## Li2Nb3O3 (Amm2)
r2SCAN meta-GGA results
mean atomic volume: 11.8 A^3/atom

## LuNbO3 (Pnma)
r2SCAN meta-GGA results
mean atomic volume: 12.3 A^3/atom

## NaNiMn12Fe3W6O36 (P1)
r2SCAN+U results
mean atomic volume: 11.5 A^3/atom

## AgCuGa2Se4 (I-4)
r2SCAN meta-GGA results
mean atomic volume: 23.3 A^3/atom

## AgPF6 (Fm-3m)
r2SCAN meta-GGA results
mean atomic volume: 16.9 A^3/atom

## SrMo2SnAs6 (P-1)
r2SCAN meta-GGA results
mean atomic volume: 21.7 A^3/atom

## Mg2In2Te5 (R-3m), spin polarization neglected
r2SCAN+rVV10 results
mean atomic volume: 32.3 A^3/atom

## Cs2Ag2CdAs2 (C2/m)
r2SCAN+rVV10 results
mean atomic volume: 38.4 A^3/atom

## Nb6Mn6BeGe5 (P-62m)
r2SCAN+rVV10 results
mean atomic volume: 14.9 A^3/atom

## Sc4BN5 (C2)
r2SCAN meta-GGA results
mean atomic volume: 10.8 A^3/atom

## TaSe (P-3m1)
r2SCAN+rVV10 results
mean atomic volume: 20.9 A^3/atom

## NbOBr2F (Imm2)
rev-vdW-DF2 results
mean atomic volume: 24.4 A^3/atom

## Ag3B2 (P4/mbm)
r2SCAN meta-GGA results
mean atomic volume: 13.2 A^3/atom

## Ga (R-3m), spin polarization neglected
r2SCAN meta-GGA results
mean atomic volume: 21.8 A^3/atom
observed: Ga (Cmcm): volume = 18.68 Å³/atom (257 K, diffraction)

## Cs3RuO2 (P42/mnm)
r2SCAN meta-GGA results
mean atomic volume: 30.3 A^3/atom

## Zr5TiN2 (Pmmm)
r2SCAN meta-GGA results
mean atomic volume: 17.4 A^3/atom